Computed values

When cubic antimony(III) oxide is calculated with DFT (PBEsol), the V/N is 16.9 Å3/atom. As measured, it has a volume of 17.34 Å³/atom (diffraction). When Zn2GeO4 [R-3] is calculated with r²SCAN+rVV10, the V/N is 13.2 Å3/atom. In the lab, it shows a volume of 13.41 Å³/atom (diffraction). We ran revPBE on lithium metal [#229] and found that its V/N is 21.1 Å3/atom. Measurements on it find a volume of 21.61 Å³/atom (293 K, diffraction). When ferroelectric tin hypothiodiphosphate is calculated with optB88-vdW, the V/N is 23.5 Å3/atom. In the lab, it shows a volume of 22.86 Å³/atom (diffraction). When seligmannite PbCuAsS₃ is calculated with DFT (PBE), the V/N is 23.9 Å3/atom. As measured, it has a volume of 22.44 Å³/atom (diffraction). When tetragonal TlInTe2 [I4/mcm] is calculated with vdW-DF2, the V/N is 38.9 Å3/atom. As measured, it has a volume of 32.28 Å³/atom (diffraction). When NbS₂Cl₂ [#12] is calculated with revTPSS (remark: it relaxed far from the starting structure), the V/N is 28.8 Å3/atom. Experiment gives it a volume of 21.75 Å³/atom (diffraction). When YGa [#63] is calculated with revTPSS, the V/N is 23.4 Å3/atom. Experiment gives it a volume of 23.79 Å³/atom (diffraction). When CsYTe3O8 [R-3] is calculated with PBE0, the V/N is 17.4 Å3/atom. Experimentally, CsYTe3O8 (R-3) has a volume of 17.48 Å³/atom (298 K, diffraction). When Heusler Rh2CuSn [Fm-3m] is calculated with r2SCAN meta-GGA, the V/N is 14.6 Å3/atom. When Rh2CuSn (Fm-3m) is measured, the volume is 14.51 Å³/atom (diffraction). When Ni3V2O8 [Cmce] is calculated with AM05, the V/N is 10.3 Å3/atom. When it is measured, the volume is 10.70 Å³/atom (299 K, diffraction). When D024 ZrPd₃ [#194] is calculated with r²SCAN+D3, the V/N is 15.7 Å3/atom. Experimentally, it has a volume of 15.74 Å³/atom (diffraction). When Tl₂Hg₃Se₄ [#15] is calculated with vdW-DF3-opt2, the V/N is 28.0 Å3/atom. Measurements on Tl2Hg3Se4 (C2/c) find a volume of 27.26 Å³/atom (293 K, diffraction). We ran DFT (PBE) on fcc copper and found that its V/N is 11.9 Å3/atom. In the lab, it shows a volume of 11.81 Å³/atom (diffraction). When Nowotny–Juza lithium zinc phosphide is calculated with r²SCANh, the V/N is 15.5 Å3/atom. Experiment gives it a volume of 16.08 Å³/atom (diffraction). When chalcopyrite copper gallium selenide is calculated with revPBE+D3, the V/N is 21.4 Å3/atom. As measured, CuGaSe2 (I-42d) has a volume of 21.76 Å³/atom (293 K, diffraction). We ran rVV10 on thallium cadmium sulfate [#198] and found that its V/N is 14.8 Å3/atom. As measured, Tl2Cd2(SO4)3 (P213) has a volume of 14.89 Å³/atom (295 K, diffraction). We ran MS2 on Bi₇O₅F₁₁ [#5] and found that its V/N is 14.8 Å3/atom. Measurements on it find a volume of 14.85 Å³/atom (293 K, diffraction). We ran r²SCAN+D4 on chalcopyrite zinc germanium arsenide and found that its V/N is 22.3 Å3/atom. When it is measured, the volume is 22.40 Å³/atom (diffraction). When PtSe2 [P-3m1] is calculated with r2SCAN meta-GGA, the V/N is 23.3 Å3/atom. In the lab, PtSe2 (P-3m1) shows a volume of 20.18 Å³/atom (diffraction). When wurtzite-stannite copper cadmium germanium sulfide is calculated with r²SCAN+D4, the V/N is 19.5 Å3/atom. In the lab, Cu2CdGeS4 (Pmn21) shows a volume of 19.85 Å³/atom (diffraction). We ran revPBE+D3 on Cu2O(SO4) [C2/m] and found that its V/N is 12.1 Å3/atom. When Cu2O(SO4) (C2/m) is measured, the volume is 11.94 Å³/atom (diffraction). We ran revTPSS on Ni₂TaAl [#225] and found that its V/N is 12.9 Å3/atom. We ran revPBE+D3 on zinc-blende boron phosphide [#216] and found that its V/N is 11.3 Å3/atom. Experiment gives it a volume of 11.77 Å³/atom (diffraction). We ran RPBE on SrSn₂Se₄ [#43] (remark: it relaxed far from the starting structure) and found that its V/N is 35.0 Å3/atom. In experiments on SrSn2Se4 (Fdd2), the volume is 28.99 Å³/atom (293 K, diffraction). We ran B3LYP on Heusler Co2TiSn [Fm-3m] and found that its V/N is 14.5 Å3/atom. Measurements on it find a volume of 13.91 Å³/atom (diffraction). When Heusler Rh₂MnGe [#225] is calculated with r²SCANh, the V/N is 13.7 Å3/atom. We ran revPBE+D3 on aragonite-type strontium carbonate and found that its V/N is 13.2 Å3/atom. As measured, it has a volume of 12.84 Å³/atom (diffraction). When iridium diselenide [#62] is calculated with revTPSS, the V/N is 19.6 Å3/atom. When IrSe2 (Pnma) is measured, the volume is 19.35 Å³/atom (diffraction). We ran vdW-DF3-opt2 on Ba2ZrS4 [I4/mmm] and found that its V/N is 27.4 Å3/atom. We ran r²SCAN+D3 on α-tin(II) sulfide [#62] and found that its V/N is 24.6 Å3/atom. When SnS (Pnma) is measured, the volume is 24.31 Å³/atom (diffraction). We ran r²SCAN+rVV10 on orthorhombic barium iodide [#62] and found that its V/N is 41.7 Å3/atom. Experimentally, it has a volume of 42.18 Å³/atom (diffraction).